Computed values

cubic TiC, ε_[111] = -0.5%, uniaxial / DFT-r2SCAN / electron-phonon resistivity at 300 K: 11.7 micro-ohm cm [measured: unstrained TiC (NaCl type, Fm-3m): resistivity 60 μΩ cm]
rock-salt ZrN (Fm-3m), under an applied pressure of 16 GPa / DFT-r2SCAN / electron-phonon resistivity at 300 K: 11.4 micro-ohm cm [measured: ZrN (NaCl type, Fm-3m) at ambient pressure: resistivity 13.6 μΩ cm (298 K)]
shandite Ni3Sn2S2, (0001) plane strained biaxially by -0.75% / DFT-PBEsol / electron-phonon resistivity at 300 K: 41.3 micro-ohm cm [measured: unstrained Ni3Sn2S2 (R-3m): resistivity 40 μΩ cm (polycrystal, 98% dense, 300 K, Linseis LSR3-800)]
MoGeSi (I4mm) / DFT-r2SCAN (remark: doubtful) / electron-phonon resistivity at 300 K: 17.7 micro-ohm cm
B2 CoAl (Pm-3m), ε_[001] = -1%, uniaxial / DFT-PBEsol / electron-phonon resistivity at 300 K: 3.8 micro-ohm cm [measured: unstrained CoAl (Pm-3m): resistivity 14 μΩ cm (295 K)]
B2 RhAl, under an applied pressure of 6 GPa / DFT-PBEsol / electron-phonon resistivity at 300 K: 3.9 micro-ohm cm
MoVC2 (P-3m1) / DFT-PBEsol / electron-phonon resistivity at 300 K: 34.0 micro-ohm cm
AlB2-type HfB2 / DFT-PBEsol (remark: doubtful) / electron-phonon resistivity at 300 K: 4.7 micro-ohm cm [measured: resistivity 11 μΩ cm]